Calculated properties

When HfFeCo2 [Fm-3m, #225] is calculated with r2SCAN, the max. atomic moment is 3.25 μ_B, the saturation magnetization is 1.22 T, the spin polarization ratio at the Fermi energy (absolute value) is 43 % and the energy by which FM order is favored over the best competing order is 150.1 meV per magnetic atom.

When CoIBr [I212121, #24] is calculated with r²SCAN+U+rVV10, the max. atomic moment is 2.56 μ_B, the saturation magnetization is 0.00 T and the energy by which FM order is favored over the best competing order is -28 meV per magnetic atom.

We ran r2SCAN on PtCdGa [P4/nmm, #129] and found that its elastic shear modulus is 16 GPa and its elastic modulus is 45.6 GPa.

When HfPt (Pm-3m) is measured, the volume is 16.85 Å³/atom (diffraction). We ran PBE on HfPt [Pmma, #51] and found that its cell volume per atom is 18.5 Å^3/atom.

In the lab, TbCrO4 (I41/amd) shows a volume of 13.44 Å³/atom (diffraction). We ran r²SCAN+U on TbCrO4 [P21/c, #14] and found that its cell volume per atom is 12.4 Å^3/atom.

When GdNiC2 [Cc, #9] is calculated with r2SCAN, the crystallographic density Dx is 8.03 g/cc, the energy above the convex hull of competing phases is 19 meV atom⁻¹, the cohesive energy is 6.34 eV per atom and the total DOS at the Fermi energy is 0.22 per eV per atom.

When Na2Mn4Cl11 [C2/m, #12] is calculated with r²SCAN+U, the formation enthalpy is -1.62 eV per atom.

We ran r2SCAN on TaFeB [P-62m, #189] and found that its max. atomic moment is 1.64 μ_B, its saturation magnetization is 0.12 T, its spin polarization ratio at the Fermi energy (absolute value) is 28 % and its energy by which FM order is favored over the best competing order is -107 meV per magnetic atom.

We ran r2SCAN on Sc2GaAs [Cmcm, #63] and found that its crystallographic density Dx is 4.78 g/cc, its energy above the convex hull of competing phases is 8 meV atom⁻¹, its cohesive energy is 4.57 eV per atom and its total DOS at the Fermi energy is 0.43 per eV per atom.

When 1T-Sc2CCl2 [P-3m1] is calculated with r²SCAN+rVV10, the magnetic moment per atom is 0.00 μB/atom.

When Zr3Ru3P2S [P-62m, #189] is calculated with PBE, the cell volume per atom is 15.3 Å^3/atom.

We ran PBE0 on KPO2F2 [Pnma, #62] and found that its formation enthalpy is -2.62 eV per atom.

Measurements on NbO2 (deformed rutile, I41/a) find a formation enthalpy of -188.9 kcal/mol (298.15 K, third-law analysis of data at 1177-1361 K, equilibrium with Cr). When NbO2 [P21/c, #14] is calculated with r²SCAN+rVV10, the formation enthalpy is -2.80 eV per atom.

We ran r2SCAN on FeO(OH) [I41md, #109] and found that its magnetic moment per atom is 0.00 μB/atom.

We ran HSE06 on BeCrO3H [P-3m1, #164] and found that its calculated electronic band gap is 4.21 eV.

When UAuSi [P63/mmc, #194] is calculated with PBE, the crystallographic density Dx is 12.30 g/cc, the cohesive energy is 4.87 eV per atom and the total DOS at the Fermi energy is 1.86 per eV per atom.

When Na3Lu2Nb3O12 [Ia-3d, #230] is calculated with HSE06, the calculated electronic band gap is 6.09 eV.

When ordered Rb0.5Na0.5ZnP [P-3m1, #164] (gap: HSE06, wavelength: 589, thickness: 500) is calculated with an independent-particle absorption spectrum (r²SCAN, shifted to HSE06's gap), the calculated energy of the absorption threshold above the fundamental gap is 0.05 eV, the real refractive index (589 nm) is 3.13 and the Δn(589 nm) is 0.845.

When KBeAs [P4/nmm] is calculated with r2SCAN, the magnetic moment per atom is 0.00 μB/atom.

We ran r2SCAN on ThCo2Al2 [I4/mmm, #139] and found that its cell volume per atom is 17.2 Å^3/atom.

Measurements on FeO (Fm-3m) find an ordered moment of 4.03 μB (for Fe, for the composition Fe₀.₉₉O, at 8 K, by neutron diffraction, on a powder). We ran r2SCAN on FeO [P42/mmc] and found that its max. atomic moment is 3.31 μ_B, its saturation magnetization is 0.00 T, its spin polarization ratio at the Fermi energy (absolute value) is 0.0 % and its energy by which FM order is favored over the best competing order is -116 meV per magnetic atom.

When CeFe2Rh13 [R-3m, #166] is calculated with r2SCAN, the crystallographic density Dx is 11.52 g/cc, the energy above the convex hull of competing phases is 75 meV atom⁻¹, the cohesive energy is 5.40 eV per atom and the total DOS at the Fermi energy is 0.86 per eV per atom.

We ran r2SCAN on Heusler YAu2In and found that its elastic shear modulus is 23 GPa and its elastic modulus is 63 GPa.

When Li2NiCoO4 [P-1, #2] is calculated with r2SCAN, the crystallographic density Dx is 5.04 g/cc, the energy above the convex hull of competing phases is 76 meV atom⁻¹, the cohesive energy is 4.57 eV per atom and the total DOS at the Fermi energy is 0.03 per eV per atom.

We ran r²SCAN+rVV10 on Tl4Ba3O5 [P-3m1, #164] and found that its formation enthalpy is -1.74 eV per atom.

We ran r²SCAN+rVV10 on ZnHfS3 [P3m1, #156] and found that its cell volume per atom is 21.6 Å^3/atom.

We ran PBE+U on LiCrVO3 [C2, #5] and found that its magnetic moment per atom is 0.00 μB/atom.

We ran r²SCAN+U on NaTi2VO6 [C2/m, #12] (remark: the magnetic order is undecided) and found that its max. atomic moment is 1.44 μ_B, its saturation magnetization is 0.20 T and its energy by which FM order is favored over the best competing order is 0.0 meV per magnetic atom.

We ran PBE on AgVO3 [I-4, #82] and found that its formation enthalpy is -1.67 eV per atom.

We ran r2SCAN on Mg3Zr [Pm-3m, #221] and found that its crystallographic density Dx is 3.08 g/cc, its cohesive energy is 2.68 eV per atom and its total DOS at the Fermi energy is 0.71 per eV per atom.

We ran r2SCAN on LiLu3O5 [P-1, #2] and found that its cell volume per atom is 12.9 Å^3/atom.

When TmRh3Si2 [Imma, #74] is calculated with r2SCAN (remark: 4f moments left out), the magnetic moment per atom is 0.00 μB/atom.